Q: What does r²SCAN+rVV10 give for trigonal sodium iron aluminum hydride NaFeAlH6 (P312, trigonal)?
A: The mass density is 2.37 g/cm3, the energy above the convex hull of competing phases is -48 meV atom⁻¹ and the cohesive energy E_c is 2.86 eV atom⁻¹.

Task: estimate the HSE06 result for triclinic calcium aluminum nitride Ca3Al3N5 (P-1, triclinic).
Answer: calculated smallest direct band-gap energy E_g,dir 3.96 eV, mass density 3.11 g/cm3 and energy above the convex hull of competing phases -7 meV atom⁻¹

Q: What does Ziman's formula (on r²SCAN's electron-phonon coupling, with PBEsol's spin-orbit correction) give for tetragonal Ta-Mo compound Ta2Mo (P4/nmm, tetragonal)?
A: The r2SCAN phonon-limited temperature coefficient of resistivity α at 300 K with any correction for spin-orbit coupling is 0.358 % per K.

Q: What does PET-MAD, in a cluster expansion on structures that the potential relaxed and DFT didn't give for cubic Ag-Au compound AgAu7 (Fm-3m, cubic)?
A: The antisite fraction at 1000 K from an MLIP-based cluster expansion is 87.5 % and the chemical ordering energy from a cluster expansion fitted to a machine-learning potential is 1 meV atom⁻¹.

Q: What does r²SCAN+rVV10 give for tetragonal mercury cadmium zinc sulfide Hg2CdZnS4 (I-42m, tetragonal)?
A: The mass density is 6.19 g/cm3, the energy above the convex hull of competing phases is 29 meV atom⁻¹ and the cohesive energy E_c is 2.63 eV atom⁻¹.

Q: What does r2SCAN give for α-AgMgSb?
A: The volume per atom is 22.4 Å^3/atom.
As measured, it has a volume of 22.27 Å³/atom (diffraction).

Task: estimate the derived from AMSET without the carriers' screening of phonons (r²SCAN's bands fitted to HSE06's, with spin-orbit coupling), and from the phonons' Boltzmann equation (r²SCAN+rVV10) result for rhombohedral AsInSZn (R3m, rhombohedral).
Answer: dimensionless figure of merit at 600 K, optimized over hole concentration, with the phonon thermal conductivity scaled from 300 K 0.115

Q: What does r2SCAN give for tetragonal magnesium gallium tin arsenide MgGa2SnAs4 (I-42m, tetragonal) (gap: HSE06, wavelength: 589, thickness: 500)?
A: The calculated Kane energy at the minimum direct band gap is 8.09 eV.